monoclinic GaAl3B2As6 (space group Cm, #8), -0.5% biaxial strain in the (001) plane | DFT-PBE | first-shell Al bond distance (max.) 2.535 Å | ε⊥ (normal to the (001) plane) 0.305 %
antiperovskite Mn3ZnC (space group Pm-3m, #221) | DFT-PBE | near-Fermi-level density of states (DOS, window half-width ≈ 0.2 eV) 0.589 states/eV per atom | DOS spin polarization near EF -45.22 % | largest atomic spin magnetic moment 2.399 μB [lab value: ordered moment 1.6 μB (cubic, for Mn, ferromagnetic cubic phase, between 233 K and 380 K)]
rhombohedral Li2TaVO6 (space group R-3, #148) | PET-OMat-S (machine-learned potential) | mean atomic volume 10.2 Å³ per atom
tetragonal SmHfSi (space group I4/mmm, #139) | MACE-MPA-0 (machine-learned potential) | mean atomic volume 23.1 Å³ per atom
CuAu-ordered AlInAs2 (space group P-4m2) | GW (G0W0 from PBE) | theoretical minimum direct band gap 1.195 eV
trigonal NaAsSeTe (space group P3m1, #156) | DFT-PBEsol | mh* (harmonic average over directions) 0.180 m0
Ga2PAs (space group P3m1), +1.5% biaxial strain in the (0001) plane | DFT-PBEsol (remark: without LO-TO splitting) | ω_max(Γ) 345 cm^-1
rhombohedral Sc2O3 (space group R-3c, #167) | DFT-r2SCAN | bulk elastic modulus 190 GPa [lab value: Sc2O3 (Ia-3): bulk modulus 198 GPa (single crystal, equation of state)]
orthorhombic ordered Mg0.4Zn0.6O (space group Imm2, #44) | MACE-MPA-0 (machine-learned potential) | lowest zone-center optical phonon frequency (negative if imaginary) 82.77 cm^-1
orthorhombic SrPbTi2O6 (space group Pmm2, #25), at 16 GPa | mBJ (remark: doubtful) | mh* (harmonic average over directions) 0.943 m0
LiBiBr4, atomically thin sheet, +1% biaxial strain in its plane | DFT-PBEsol | VBM depth below vacuum 6.99 eV
hexagonal Fe3Zn6Al4 (space group P63/mmc, #194) | DFT-PBE | formation energy per atom -0.12 eV per atom